At the rMS-RPBEl level, 1T-cobalt ditelluride shows an average DOS within approximately ±0.2 eV of the Fermi level of 0.428 states/eV per atom.

At the r2SCAN level, La2AlGaO6 in R-3 (remark: without LO-TO splitting) shows an ω_max(Γ) of 746 cm^-1.

At the PET-OMat-S+D3(BJ) (machine-learned potential) level, arsenic(III) oxide (As2O3) in P31c, #159 (remark: without LO-TO splitting) shows an ω_max(Γ) of 719 cm^-1. Experiment gives As2O3 (P21/c) a highest zone-centre phonon of 814 cm⁻¹ (Raman).

According to PET-OMat-S (machine-learned potential), RhAlF6 in R-3 has a modulus of rigidity (Hill average) of 45.64 GPa, a VRH Young's modulus of 102.9 GPa, an elastic stiffness constant C11 of 95.71 GPa, an elastic stiffness constant C12 of -10.84 GPa, an elastic stiffness constant C13 of 39.47 GPa and an elastic stiffness constant C33 of 120.5 GPa.